DFT results

Compound	Symmetry	System	Method	Remark	Result	experimental value
Sn$_{2}$Si$_{4}$CGe$_{5}$	P1, No. 1	-	revTPSS	-	calculated E$_{g}$ 0.00 eV	-
In$_{5}$BN$_{6}$	P31m, No. 157	-	PBEsol	without LO-TO splitting	maximum zone-center phonon frequency (no LO-TO splitting) 802 1/cm	-
SnSi$_{7}$	P$\bar{4}$m2, No. 115	-	PBE	-	density ρ 2.962 g/cm^3; mean distance to the closest neighbouring atom 2.408 Å; lattice constant a 3.964 Å; length of lattice vector c 11.25 Å; mean bond length between the Sn site and its 4 nearest neighbours 2.562 Å	-
wurtzite indium antimonide	P6$_{3}$mc, No. 186	+1.6% equibiaxial strain in (0001), other strain components zero	PBEsol0	-	calculated lowest direct bandgap 0.612 eV	unstrained InSb (sphalerite, F-43m): band gap 0.18 eV (at Γ)
AuAlTi2O6	Pmm2	-	LAK	doubtful: it includes the strain energy of another functional's geometry	formation enthalpy -2.52 eV atom⁻¹	-
SrIrCd$_{4}$	Pmma, No. 51	-	WC	-	electronic density of states near the Fermi level (within about 0.4 eV) 0.442 states/eV per atom	-
samarium vanadate	I4$_{1}$/amd, No. 141	-	PBE+U	-	lattice constant a 7.353 Å; length of lattice vector c 6.443 Å	a = 7.24, c = 6.36 Å (diffraction)
InGa$_{3}$TeSe$_{3}$	P3m1, No. 156	+3% isotropic strain within the (0001) plane	PBE+D3(BJ)	-	ε$_{zz}$ (z normal to the (0001) plane) -2.437 %	-